First-principles data

In the lab, CuSn (P63/mmc) shows a = 4.198, c = 5.096 Å (NiAs type).
Q: What does DFT (r2SCAN) give for NiAs-type CuSn?
A: The density is 8.116 g/cm³, the mean distance to the nearest neighbour is 2.603 Å, the lattice constant a is 4.147 Å, the lattice constant c is 5.008 Å and the mean distance from the Cu site to its 8 nearest neighbours is 2.652 Å.

Q: What does DFT (r2SCAN) give for Ta<sub>2</sub>I [C2/m]?
A: The density is 12.65 g/cm³, the mean distance to the nearest neighbour is 2.730 Å, the lattice constant a is 5.484 Å, the lattice constant b is 3.512 Å, the lattice constant c is 6.704 Å and the β of the conventional cell is 96.13 °.

Q: What does DFT-PBE give for AlNbO4 [P-4m2]?
A: The density is 5.052 g/cm³, the mean distance to the nearest neighbour is 1.909 Å, the lattice constant a is 3.403 Å, the lattice constant c is 5.219 Å and the mean distance from the Al site to its 4 nearest neighbours is 1.911 Å.

Task: estimate the PBE+D3(BJ) result for Bi<sub>2</sub>O<sub>2</sub>Te [R-3m].
Answer: density 8.911 g/cm³, mean distance to the nearest neighbour 2.502 Å, lattice constant a 3.852 Å, lattice constant c 25.13 Å and mean distance from the Te site to its 6 nearest neighbours 3.214 Å

Experiment gives LiFePO4 (triphylite, Pnma) a density of 3.58 g/cm³.
Q: What does DFT-PBE give for LiFePO<sub>4</sub> [R-3] (remark: not the ground state)?
A: The density is 3.195 g/cm³, the mean distance to the nearest neighbour is 1.667 Å, the lattice constant a is 4.910 Å, the lattice constant c is 23.56 Å and the mean distance from the Fe site to its 6 nearest neighbours is 2.151 Å.

Experiment gives InSb (P63mc) a = 4.571, c = 7.522 Å (nanostructure, X-ray diffraction). Experiment gives InSb (sphalerite, F-43m) a density of 5.82 g/cm³.
Q: What does DFT-PBEsol give for wurtzite InSb?
A: The density is 5.671 g/cm³, the mean distance to the nearest neighbour is 2.821 Å, the lattice constant a is 4.599 Å, the lattice constant c is 7.565 Å and the mean distance from the Sb site to its 4 nearest neighbours is 2.823 Å.

When unstrained BaS (Fm-3m) is measured, the density is 4.25 g/cm³.
Q: What does DFT-PBEsol give for NaCl-type BaS (-2% strain applied along the [001] axis)?
A: The density is 4.473 g/cm³, the mean distance to the nearest neighbour is 3.108 Å, the shortest distance from S to its first shell of neighbours is 3.108 Å, the longest distance from S to its first shell of neighbours is 3.181 Å and the mean transverse strain is 0.297 %.

Task: estimate the rev-vdW-DF2 result for Hf<sub>3</sub>Ta<sub>3</sub>C<sub>4</sub>Ge<sub>2</sub> [P3m1].
Answer: density 10.22 g/cm³, mean distance to the nearest neighbour 2.167 Å, lattice constant a 3.381 Å, lattice constant c 20.88 Å and mean distance from the Hf site to its first shell of neighbours 2.124 Å

Q: What does DFT-PBE give for ordered Ga<sub>0.5</sub>Al<sub>0.5</sub>P [P3m1]?
A: The density is 3.156 g/cm³, the mean distance to the nearest neighbour is 2.382 Å, the lattice constant a is 3.884 Å, the lattice constant c is 25.55 Å and the mean distance from the P site to its 4 nearest neighbours is 2.384 Å.

Task: estimate the PBE+D3(BJ) result for ordered MoS<sub>1.5</sub>Se<sub>0.5</sub> [P2<sub>1</sub>/m].
Answer: density 5.674 g/cm³, mean distance to the nearest neighbour 2.419 Å, lattice constant a 5.503 Å, lattice constant b 3.179 Å, lattice constant c 12.28 Å and β of the conventional cell 90.47 °

In experiments on FeGaO3 (phase not stated), the density is 5.53 g/cm³ (Ga(2-x)Fe(x)O3 with x about 1, orthorhombic).
Q: What does DFT-PBEsol give for FeGaO<sub>3</sub> [R32] (remark: not the ground state)?
A: The density is 5.801 g/cm³, the mean distance to the nearest neighbour is 1.942 Å, the lattice constant a is 5.044 Å, the lattice constant c is 13.53 Å and the mean distance from the Ga site to its 6 nearest neighbours is 2.006 Å.

Q: What does DFT-PBEsol give for Ag2TaNbO6 [Fm-3m]?
A: The density is 7.881 g/cm³, the mean distance to the nearest neighbour is 2.138 Å, the lattice constant a is 7.903 Å and the mean distance from the Ag site to its 12 nearest neighbours is 2.794 Å.

Task: estimate the r2SCAN+D3(BJ) result for ScIn<sub>2</sub>Bi<sub>2</sub>As [P-6m2].
Answer: density 6.068 g/cm³, mean distance to the nearest neighbour 2.737 Å, lattice constant a 4.658 Å, lattice constant c 11.18 Å and mean distance from the Bi site to its 4 nearest neighbours 3.064 Å

Task: estimate the DFT-PBE result for LiIr [P-6m2] (remark: doubtful).
Answer: density 12.23 g/cm³ and mean distance to the nearest neighbour 2.666 Å

Q: What does PBE+D3(BJ) give for ordered WS<sub>1.25</sub>Se<sub>0.75</sub> [Pm] (ordering with Pm symmetry, 25% of pairs unlike)?
A: The density is 8.551 g/cm³, the mean distance to the nearest neighbour is 2.439 Å, the lattice constant a is 5.541 Å, the lattice constant b is 3.200 Å, the lattice constant c is 12.40 Å and the β of the conventional cell is 90.01 °.

Task: estimate the PBE+D3(BJ) result for TaPtSe<sub>4</sub> [P2/m].
Answer: density 8.813 g/cm³, mean distance to the nearest neighbour 2.556 Å, lattice constant a 5.747 Å, lattice constant b 3.628 Å, lattice constant c 6.253 Å and β of the conventional cell 90.50 °

Q: What does DFT-PBE give for ordered Si<sub>0.5</sub>Ge<sub>2.5</sub>P<sub>4</sub> [Pm]?
A: The density is 3.250 g/cm³, the mean distance to the nearest neighbour is 2.330 Å, the lattice constant a is 9.886 Å, the lattice constant b is 3.803 Å, the lattice constant c is 9.957 Å and the β of the conventional cell is 119.3 °.

Q: What does PBE+D3(BJ) give for ordered Mo<sub>0.5</sub>W<sub>0.5</sub>PBr [P-6m2]?
A: The density is 7.732 g/cm³, the mean distance to the nearest neighbour is 2.538 Å, the lattice constant a is 3.194 Å, the lattice constant c is 12.19 Å and the mean distance from the W site to its 6 nearest neighbours is 2.447 Å.

Task: estimate the DFT-PBEsol result for Zr<sub>2</sub>NbN<sub>3</sub> [Immm].
Answer: density 7.740 g/cm³, mean distance to the nearest neighbour 2.237 Å, lattice constant a 3.181 Å, lattice constant b 4.488 Å, lattice constant c 9.539 Å and mean distance from the Zr site to its 6 nearest neighbours 2.247 Å

Task: estimate the DFT-PBE result for Mg<sub>2</sub>CrO<sub>4</sub> [I4/mmm].
Answer: density 3.700 g/cm³, mean distance to the nearest neighbour 1.886 Å, lattice constant a 3.676 Å, lattice constant c 10.94 Å and mean distance from the Mg site to its first shell of neighbours 1.931 Å

Q: What does DFT-PBEsol give for FePtPd6 [Cmcm]?
A: The density is 12.88 g/cm³, the mean distance to the nearest neighbour is 2.696 Å, the lattice constant a is 7.705 Å, the lattice constant b is 10.91 Å, the lattice constant c is 5.454 Å and the mean distance from the Pd site to its 12 nearest neighbours is 2.727 Å.

Experiment gives NbN (P63/mmc) a = 2.968, c = 5.535 Å (δ', anti-NiAs type, nominal formula, NbNx). Experiment gives NbN (phase not stated) a density of 8 g/cm³.
Q: What does DFT (r2SCAN) give for δ′-NbN?
A: The density is 8.331 g/cm³, the mean distance to the nearest neighbour is 2.211 Å, the lattice constant a is 2.969 Å, the lattice constant c is 5.584 Å and the shortest distance from Nb to another atom is 2.211 Å.

In the lab, Ag2S (acanthite, P21/c) shows a density of 7.2 g/cm³.
Q: What does DFT-PBEsol give for Ag2S [Pn-3m]?
A: The density is 5.441 g/cm³, the mean distance to the nearest neighbour is 2.307 Å, the lattice constant a is 5.328 Å and the mean distance from the Ag site to its 2 nearest neighbours is 2.307 Å.

In the lab, FeTiO3 (R-3) shows a density of 4.7 g/cm³ (ilmenite) and a = 5.08, c = 14.03 Å (ilmenite).
Q: What does DFT-PBE give for ilmenite (FeTiO<sub>3</sub>)?
A: The density is 4.776 g/cm³, the mean distance to the nearest neighbour is 1.939 Å, the lattice constant a is 5.090 Å, the lattice constant c is 14.11 Å and the mean distance from the Ti site to its 6 nearest neighbours is 2.004 Å.